DFT results

[r²SCAN] SrPtSi (space group P213): perceptual lightness L* = 75, a* = 3, b* (CIELAB color) = -2, colour coordinate C* (CIELAB) = 3
[r²SCAN] YSc₄S₆ (space group Cmcm, no. 63): D(E_F) = 0.34 per eV per atom
[r²SCAN] Zr₄PS₅ (space group C2/m, no. 12): modulus of rigidity = 46.9 GPa, modulus of elasticity = 117 GPa, Poisson's ratio (μ) = 0.25, D_calc = 4.36 g/cm^3, inverse volume compressibility = 73.6 GPa, universal anisotropy = 0.87
[r²SCAN] NbMnCoAl (space group F-43m, no. 216): first-neighbor distance r(Mn–Al) = 2.56 Å, first-neighbor distance r(Nb–Co) = 2.56 Å, first-neighbor distance r(Nb–Mn) = 2.56 Å
[r²SCAN] Ta4GaP (space group P4/mcc): average Bader volume per Ta atom = 16.2 Å³, average Bader volume per Ga atom = 16.3 Å³, average Bader volume per P atom = 15.6 Å³
[r²SCAN] BaRuIrB2 (space group I-4m2): modulus of rigidity = 46.5 GPa, modulus of elasticity = 120 GPa, Poisson's ratio (μ) = 0.29, D_calc = 8.34 g/cm^3, inverse volume compressibility = 95.1 GPa, universal anisotropy = 3.1
[r2SCAN+rVV10] C₂₆H₂₂Br₂N₂O₄ (space group P-1, no. 2): hole mass 6° off [1−10] = 1.4 m_0, hole mass 12° off [110] = 24 m_0
[r2SCAN+rVV10] Cs₂OSeCl₄ (space group Cmcm, no. 63): zz component of the O electric-field-gradient tensor in its principal axis system = 12.8 ×10²¹ V/m², EFG asymmetry parameter η at the O site = 0.02, O NQCC (absolute value) = 7.91 MHz, highest zero-field quadrupole resonance frequency of the O nuclei = 2.37 MHz, zz component of the Se electric-field-gradient tensor in its principal axis system = -32.8 ×10²¹ V/m², EFG asymmetry parameter η at the Se site = 0.02
[r2SCAN+rVV10] RbPo (space group Pbam): distance to the convex hull = 0.0 meV/atom, E_coh per atom = 2.54 eV/atom, D_calc = 6.00 g/cm^3, E_form (SOC) = -0.844 eV/atom
[r²SCAN] La₂Au₃GaGe₄ (space group P-4m2, no. 115): 5d-projected local density of states at the Fermi level per eV per lanthanum atom = 0.22, 4f-projected local density of states at the Fermi level per eV per lanthanum atom = 0.11, 5d-projected local density of states at the Fermi level per eV per gold atom = 0.078, 4s-projected local density of states at the Fermi level per eV per gallium atom = 0.063, 4p-projected local density of states at the Fermi level per eV per gallium atom = 0.096, 4s-projected local density of states at the Fermi level per eV per germanium atom = 0.037
[r²SCAN] Sc2PtZn (space group P4/mmm): reflectance at a wavelength of 450 nm = 35 %, reflectance at a wavelength of 550 nm = 44 %, reflectance at a wavelength of 633 nm = 54 %, reflectance at a wavelength of 650 nm = 56 %
[r²SCAN] InSnO₂ (space group R-3m, no. 166): bulk modulus K = 121 GPa
[r²SCAN] jervisite (NaScSi₂O₆): second-order elastic constant C44 = 59.2 GPa, second-order elastic constant C55 = 48.1 GPa, second-order elastic constant C66 = 85.3 GPa, second-order elastic constant C15 = 13.2 GPa, second-order elastic constant C25 = 6.8 GPa, second-order elastic constant C35 = 12.0 GPa
[r²SCAN] Rb₃Li₂AuF₉ (space group P-3m1, no. 164): average Bader volume per Rb atom = 23.5 Å³, average Bader volume per Li atom = 3.3 Å³, average Bader volume per Au atom = 12.7 Å³, average Bader volume per F atom = 15.3 Å³
[r²SCAN] AlTa₇N₈ (space group Fm-3m, no. 225): Bader partial charge averaged over Al sites = 2.53 e, Bader partial charge averaged over Ta sites = 1.90 e, Bader partial charge averaged over N sites = -1.98 e
[HSE06] LiSr2PuO6 (space group P21/c): calculated direct band gap = 3.43 eV
[r2SCAN+rVV10] Cs2NbI4Cl2 (space group I4/mmm): magnitude of the Nb spin magnetic moment with spin-orbit coupling = 0.60 Bohr magnetons
[r2SCAN with spin–orbit coupling] monoclinic GeP: r2SCAN gap with SOC = 0.74 eV [measured: band gap 0.9 eV]
[r²SCAN] Ta6Rh5Ir (space group Immm): total DOS at the Fermi energy calculated with SOC = 0.69 per eV per atom, E_coh with spin-orbit coupling = 7.01 eV/atom
[r²SCAN] La₂Ru₂Al₂C (space group C2/m, no. 12) (remark: metallic, and in good metals electrons carry most of the heat): K/μ = 2.06, longitudinal wave speed c_L = 4.46 km/s, transverse acoustic velocity = 2.42 km/s, mean sound speed = 2.70 km/s, Debye temperature T_D = 295 K, amorphous limit of the lattice thermal conductivity = 0.70 W/mK
[r²SCAN] Sc₃As₂ (space group Pnma, no. 62): first-neighbor distance r(Sc–As) = 2.69 Å
[r²SCAN] PdPtB (space group Pmn2₁, no. 31): resistivity–mean free path product along the worst axis = 20.7 ×10⁻¹⁶ Ω m²
[r²SCAN] Ba3Bi2ZnO9 (space group P-3m1): number of electrons in occupied 5p states per Ba atom = 5.9, occupied Ba 5p band centre relative to E_F = -10.50 eV, number of electrons in occupied 6s states per Bi atom = 1.0, occupied Bi 6s band centre relative to E_F = -8.79 eV, number of electrons in occupied 6p states per Bi atom = 1.1, occupied Bi 6p band centre relative to E_F = -3.98 eV
[r2SCAN+rVV10] GeV₄Te₈ (space group F-43m, no. 216): D_calc = 6.27 g/cm^3